Calculated properties

Within r²SCAN+rVV10, SrErF5 (C2/c) (remark: 4f moments left out) is found to have a net magnetization of 0.0 μ_B/atom.
Within r²SCAN+rVV10, In1 Pd5 Se2 (I4/mmm, #139) is found to have a bulk modulus K of 60 GPa.
gallium telluride (GaTe) (I4/mmm, #139) was studied in r²SCAN+rVV10, where its net magnetization equals 0.0 μ_B/atom.
F48 Ge7 Mo1 Sn8 (Fmmm, #69) was studied in r²SCAN0, where its calculated band gap equals 3.8 eV.
As1 Cs2 P2 (Fmmm, #69) was studied in r²SCAN+rVV10, where its elongation of the Wulff shape equals 1.228, its flatness of the Wulff construction equals 1.06, its average surface energy γ_avg of the Wulff particle equals 0.22 J m⁻², its formation energy E_f of 5 nm NPs equals -0.528 eV atom⁻¹ and its sphericity (Wulff construction) equals 0.86.
Within optB86b-vdW, the (20-1) surface of Ta2Te3 (C2/m) is found to have a vacuum work function of 4.8 eV.
Within r²SCAN+rVV10, a (111)-oriented Ir1 O6 Sr3 surface (P21/c, #14) is found to have a surface formation energy of 1.3 J m⁻².
Li1 Y4 Zn3 (I4/mmm, #139) was studied in DFT (r2SCAN), where its bulk modulus K equals 56 GPa.
a (10-1)-oriented Ba1 O8 V3 surface (P21/m, #11) was studied in r²SCAN+U, where its energy of adsorption Ead of H bound to an anion equals -0.42 eV.
Within hybrid DFT (HSE06), Al1 Mg1 O4 Sc1 (R3m, #160) is found to have a calculated minimum direct band gap of 6.15 eV.
Within r²SCAN+rVV10, the (10-3) surface of Bi3SbS6 (P21/m) is found to have a surface formation energy of 0.3 J m⁻².
CaHoGaO4 (Pnma) was studied in DFT (r2SCAN), where its mass per unit volume equals 5.78 g/cc and its decomposition energy (negative if stable) equals -11 meV atom⁻¹.
a (110)-oriented Au3 Ga2 Rb1 surface (Pnma, #62) was studied in DFT (r2SCAN), where its surface formation energy equals 0.6 J m⁻².
Within DFT (r2SCAN), Ho2O2Se (P-3m1) (remark: 4f moments left out) is found to have a net magnetization of 0.0 μ_B/atom.
Within r²SCAN+rVV10, a (10-12)-oriented ordered HgSe0.5S0.5 surface (P3m1, #156) is found to have a surface formation energy of 0.4 J m⁻².
Y2 Zn3 (Cmcm, #63) was studied in r²SCAN+rVV10 (remark: the magnetic order is undecided), where its largest site-resolved magnetic moment equals 0.17 Bohr magnetons, its volume magnetization μ0M equals 0.05 T, its magnitude of the spin polarisation P at the Fermi energy equals 20 % and its E(lowest non-FM order) − E(FM) equals 2 meV per magnetic atom.
Within the study of a defect (r²SCAN+rVV10, against HSE06's band edges), substitutional vanadium on the Mo site in ordered W0.75Mo0.25Se2 (P-6m2, #187) is found to have a formation energy of the defect with the Fermi level at mid-gap, under growth conditions that favour it of -0.24 eV.
Cu3 Ni7 (C2/m, #12) was studied in DFT-PBEsol, where its bulk modulus K equals 212 GPa.
a (10-14)-oriented C2 Nb1 Sc1 surface (R-3m, #166) was studied in DFT (r2SCAN), where its non-dissociative H2 adsorption energy with the r2SCAN functional equals -0.14 eV.
a (310)-oriented ordered ZnSe0.2S0.8 surface (I-4, #82) was studied in DFT (r2SCAN), where its surface formation energy equals 0.7 J m⁻².
magnesium manganite (MgMn2O4) (I41/amd, #141) was studied in r²SCAN+U, where its bulk modulus K equals 145 GPa. Experimentally, MgMn2O4 (tetragonal spinel, I41/amd) has a bulk modulus of 155.1 GPa (high-pressure synchrotron powder XRD).
Within DFT (r2SCAN), B2 Ni1 Sc1 (Pnma, #62) is found to have a shear modulus G of 119 GPa and a Young's modulus (Y) of 293 GPa.
Within DFT (r2SCAN), Ne_{i} in ZrAl3-type MgPd3 (remark: with the framework broken) is found to have a Ne binding energy (one added atom) of -4.68 eV.
Within HSE06, as a correction to r²SCAN+rVV10, a (100)-oriented surface of lead tellurite (PbTeO3) (P41, #76) is found to have a HSE06 ionization potential of the most stable surface of 6.15 eV and an EA (HSE06) of 2.39 eV.
a (001)-oriented C3 Ti2 V2 surface (C2/m, #12) was studied in DFT (r2SCAN), where its surface formation energy equals 2.5 J m⁻².
Within DFT (r2SCAN), the (112) surface of LaPd2Al2 (P4/nmm) is found to have a surface formation energy of 1.2 J m⁻².
Within the study of adsorption in HSE06+D4 (starting from r²SCAN+rVV10's structures), the (112) surface of Zn2TeSe (P-4m2) is found to have a ΔE_ads(CO) at the HSE06-D4 level of -0.40 eV.
Rb7O3F (Cmcm) was studied in DFT (r2SCAN), where its formation enthalpy equals -1.4 eV atom⁻¹.
Ge1 O8 Pb6 (P63mc, #186) was studied in DFT (r2SCAN), where its r2SCAN electronic dielectric constant equals 4.50.
Within DFT (r2SCAN), a (310)-oriented Fe8 Ni1 surface (C2/m, #12) is found to have a vacuum work function of 4.0 eV.
Bi6WO12 (R-3) was studied in HSE06 with spin-orbit coupling, where its calculated band gap equals 2.8 eV.
Within DFT (r2SCAN), Cr4 In1 S8 (F-43m, #216) is found to have a net magnetization of 0.8 μ_B/atom.